{"compound": "cubic YPd4Ag intermetallic", "space_group": "No. 216", "method": "r2SCAN+D3(BJ)", "near-Fermi-level density of states (DOS, window half-width ≈ 0.2 eV) [states/eV per atom]": 0.746}
{"compound": "orthorhombic MgRuGa intermetallic", "space_group": "No. 47", "system": "+0.8% biaxial strain in the (100) plane", "method": "vdW-DF-C09", "near-Fermi-level density of states (DOS, window half-width ≈ 0.2 eV) [states/eV per atom]": 0.636, "average Fermi velocity [10⁵ m/s]": 4.299, "energy difference ΔE with respect to the unstrained lattice [meV per atom]": 1.300, "average of the two in-plane principal stresses (tension taken as positive) [GPa]": 1.121}
{"compound": "cubic Mo6PtCu intermetallic", "space_group": "No. 200", "method": "vdW-DF-C09", "near-Fermi-level density of states (DOS, window half-width ≈ 0.2 eV) [states/eV per atom]": 0.839}
{"compound": "Ti2ZnN MAX phase", "system": "+2% biaxial strain in the (0001) plane", "method": "r2SCAN+rVV10", "near-Fermi-level density of states (DOS, window half-width ≈ 0.2 eV) [states/eV per atom]": 0.429, "energy difference ΔE with respect to the unstrained lattice [meV per atom]": 11.19, "average of the two in-plane principal stresses (tension taken as positive) [GPa]": 6.965}
{"compound": "orthorhombic Ta2AuAl intermetallic", "space_group": "No. 35", "method": "PBEsol", "near-Fermi-level density of states (DOS, window half-width ≈ 0.2 eV) [states/eV per atom]": 0.512, "average Fermi velocity [10⁵ m/s]": 3.998, "Voigt–Reuss–Hill shear modulus [GPa]": 42.32, "Young's modulus (Voigt–Reuss–Hill average) [GPa]": 117.8, "isotropically averaged Drude plasma energy [eV]": 4.139, "direction-averaged ρλ [10⁻¹⁶ Ω m²]": 15.52}
{"compound": "tetragonal Zr5TaAu2 intermetallic", "space_group": "No. 115", "method": "HSE06", "near-Fermi-level density of states (DOS, window half-width ≈ 0.2 eV) [states/eV per atom]": 0.576, "Voigt–Reuss–Hill shear modulus [GPa]": 75.37, "Young's modulus (Voigt–Reuss–Hill average) [GPa]": 191.4, "elastic modulus C11 [GPa]": 264.8, "elastic modulus C12 [GPa]": 69.40, "elastic modulus C13 [GPa]": 73.94}
{"compound": "alpha-elemental tin", "space_group": "No. 227", "system": "-0.5% biaxial strain in the (110) plane", "method": "PBEsol", "near-Fermi-level density of states (DOS, window half-width ≈ 0.2 eV) [states/eV per atom]": 0.068, "energy difference ΔE with respect to the unstrained lattice [meV per atom]": 0.386, "average of the two in-plane principal stresses (tension taken as positive) [GPa]": -0.380}
{"compound": "SrCu4Ag", "space_group": "F-43m", "method": "rMGGAC", "near-Fermi-level density of states (DOS, window half-width ≈ 0.2 eV) [states/eV per atom]": 0.587}
{"compound": "orthorhombic Ti2Pb intermetallic", "space_group": "No. 63", "method": "PBEsol", "near-Fermi-level density of states (DOS, window half-width ≈ 0.2 eV) [states/eV per atom]": 1.165, "Voigt–Reuss–Hill shear modulus [GPa]": 47.25, "Young's modulus (Voigt–Reuss–Hill average) [GPa]": 124.3, "Poisson's ratio (Hill)": 0.315, "speed of sound (longitudinal, polycrystalline) [km/s]": 4.402, "transverse wave speed cT in a polycrystalline solid [km/s]": 2.286}
{"compound": "rhombohedral Ge2 Ni1 Pd1 Si2", "space_group": "No. 166", "system": "on the lattice of CoNiGe2Si2", "method": "r2SCAN", "near-Fermi-level density of states (DOS, window half-width ≈ 0.2 eV) [states/eV per atom]": 0.300}
{"compound": "Heusler NbCo2Al", "space_group": "No. 225", "system": "+1.6% biaxial strain in the (001) plane, other dimensions held", "method": "WC", "near-Fermi-level density of states (DOS, window half-width ≈ 0.2 eV) [states/eV per atom]": 0.339, "average Fermi velocity [10⁵ m/s]": 3.150, "spin polarization P close to the Fermi level [%]": 63.76, "maximum local spin moment [μB]": 0.965, "experiment": "unstrained NbCo2Al (Fm-3m): ordered moment 0.67 μB (for Co)"}
{"compound": "tetragonal TaRhPtZn intermetallic", "space_group": "No. 119", "method": "PBEsol", "near-Fermi-level density of states (DOS, window half-width ≈ 0.2 eV) [states/eV per atom]": 0.342, "average Fermi velocity [10⁵ m/s]": 3.212, "Voigt–Reuss–Hill shear modulus [GPa]": 84.89, "Young's modulus (Voigt–Reuss–Hill average) [GPa]": 228.4, "elastic modulus C11 [GPa]": 293.4, "elastic modulus C12 [GPa]": 229.6}
{"compound": "W2RuAl", "space_group": "I4/mmm", "method": "r2SCAN", "near-Fermi-level density of states (DOS, window half-width ≈ 0.2 eV) [states/eV per atom]": 0.721, "average Fermi velocity [10⁵ m/s]": 4.464, "isotropically averaged Drude plasma energy [eV]": 5.691, "ħω_p,ab [eV]": 6.064, "bare c-axis plasma frequency ωp,c [eV]": 4.861, "direction-averaged ρλ [10⁻¹⁶ Ω m²]": 8.904}
{"compound": "orthorhombic cobalt phosphoselenide (CoPSe)", "space_group": "No. 31", "method": "LDA", "near-Fermi-level density of states (DOS, window half-width ≈ 0.2 eV) [states/eV per atom]": 0.107}
{"compound": "monoclinic magnesium zirconium tantalum nitride (Mg2ZrTaN4)", "space_group": "No. 10", "method": "PBEsol", "near-Fermi-level density of states (DOS, window half-width ≈ 0.2 eV) [states/eV per atom]": 0.202, "Voigt–Reuss–Hill shear modulus [GPa]": 146.7, "Young's modulus (Voigt–Reuss–Hill average) [GPa]": 356.3, "Poisson's ratio (Hill)": 0.215, "speed of sound (longitudinal, polycrystalline) [km/s]": 7.451, "transverse wave speed cT in a polycrystalline solid [km/s]": 4.492}
{"compound": "tetragonal CsRbCd2Bi2 intermetallic", "space_group": "No. 99", "method": "HSE06", "near-Fermi-level density of states (DOS, window half-width ≈ 0.2 eV) [states/eV per atom]": 0.068}
{"compound": "monoclinic silver tin antimonide (Ag4SnSb)", "space_group": "No. 12", "method": "OFR2", "remark": "doubtful: the cells may differ in a second way, such as a distortion that only some of them made, so their differences needn't come from the stated change", "near-Fermi-level density of states (DOS, window half-width ≈ 0.2 eV) [states/eV per atom]": 0.254}
{"compound": "tetragonal manganese copper silicide (Mn2CuSi)", "space_group": "No. 123", "method": "PBEsol+SOC", "near-Fermi-level density of states (DOS, window half-width ≈ 0.2 eV) [states/eV per atom]": 0.548, "maximum local spin moment [μB]": 2.374, "maximum absolute m_orb over all atomic sites [μB]": 0.013}
{"compound": "La5C", "space_group": "R-3m", "method": "r2SCAN", "near-Fermi-level density of states (DOS, window half-width ≈ 0.2 eV) [states/eV per atom]": 1.001, "Voigt–Reuss–Hill shear modulus [GPa]": 10.13, "Young's modulus (Voigt–Reuss–Hill average) [GPa]": 27.24, "elastic modulus C11 [GPa]": 63.33, "elastic modulus C12 [GPa]": 23.24, "elastic modulus C13 [GPa]": 9.62}
{"compound": "rhombohedral Cd4 Se2 Sn1 Te3", "space_group": "No. 160", "method": "LDA", "near-Fermi-level density of states (DOS, window half-width ≈ 0.2 eV) [states/eV per atom]": 0.163}
{"compound": "tetragonal strontium yttrium silicide (SrYSi4)", "space_group": "No. 119", "system": "on the lattice of SrYAl4", "method": "PBEsol", "near-Fermi-level density of states (DOS, window half-width ≈ 0.2 eV) [states/eV per atom]": 0.392}
{"compound": "tetragonal Mn2FeZn intermetallic", "space_group": "No. 123", "method": "HISS", "remark": "doubtful: it relaxed to a cell whose proportions differ from the given one's by over 8%", "near-Fermi-level density of states (DOS, window half-width ≈ 0.2 eV) [states/eV per atom]": 0.213, "spin polarization P close to the Fermi level [%]": 18.14, "maximum local spin moment [μB]": 4.247}
{"compound": "MgZrP2", "space_group": "R-3m", "method": "LDA", "near-Fermi-level density of states (DOS, window half-width ≈ 0.2 eV) [states/eV per atom]": 0.193, "average Fermi velocity [10⁵ m/s]": 6.314}
{"compound": "Sc2CoIn", "space_group": "P4/mmm", "method": "r2SCAN", "near-Fermi-level density of states (DOS, window half-width ≈ 0.2 eV) [states/eV per atom]": 0.427, "average Fermi velocity [10⁵ m/s]": 4.690, "spin polarization P close to the Fermi level [%]": -2.35, "maximum local spin moment [μB]": 1.550}
{"compound": "cubic Mg6ZnAl intermetallic", "space_group": "No. 200", "method": "HSE06", "remark": "doubtful", "near-Fermi-level density of states (DOS, window half-width ≈ 0.2 eV) [states/eV per atom]": 0.269}
{"compound": "orthorhombic Al1 As1 In1 Sb1", "space_group": "No. 59", "method": "PBEsol", "near-Fermi-level density of states (DOS, window half-width ≈ 0.2 eV) [states/eV per atom]": 0.364}
{"compound": "Ti2SiC", "space_group": "P4/mmm", "system": "+1% uniaxial strain along [100]", "method": "LDA", "near-Fermi-level density of states (DOS, window half-width ≈ 0.2 eV) [states/eV per atom]": 0.209, "average Fermi velocity [10⁵ m/s]": 3.291, "energy difference ΔE with respect to the unstrained lattice [meV per atom]": 0.901, "uniaxial stress (+ tensile, − compressive) [GPa]": 2.234}
{"compound": "hexagonal ScZr3 intermetallic", "space_group": "No. 187", "system": "on the lattice of YZr3", "method": "PBEsol", "near-Fermi-level density of states (DOS, window half-width ≈ 0.2 eV) [states/eV per atom]": 1.176, "average Fermi velocity [10⁵ m/s]": 2.165, "isotropically averaged Drude plasma energy [eV]": 2.696, "ħω_p,ab [eV]": 3.010, "bare c-axis plasma frequency ωp,c [eV]": 1.918, "direction-averaged ρλ [10⁻¹⁶ Ω m²]": 21.95}
{"compound": "CrSe2", "space_group": "P-3m1", "method": "HSE06", "near-Fermi-level density of states (DOS, window half-width ≈ 0.2 eV) [states/eV per atom]": 0.359, "spin polarization P close to the Fermi level [%]": 32.49, "maximum local spin moment [μB]": 2.993}
{"compound": "Y2SiS", "space_group": "P4/mmm", "system": "on the lattice of Y2SiSe", "method": "PBEsol+SOC", "near-Fermi-level density of states (DOS, window half-width ≈ 0.2 eV) [states/eV per atom]": 0.206, "average Fermi velocity [10⁵ m/s]": 5.374}
{"compound": "trigonal Y3CuZn2 intermetallic", "space_group": "No. 164", "system": "on the lattice of Y3AuZn2", "method": "r2SCAN+SOC", "near-Fermi-level density of states (DOS, window half-width ≈ 0.2 eV) [states/eV per atom]": 0.795}
{"compound": "V5Si", "space_group": "Cmmm", "method": "optB86b-vdW", "near-Fermi-level density of states (DOS, window half-width ≈ 0.2 eV) [states/eV per atom]": 0.994}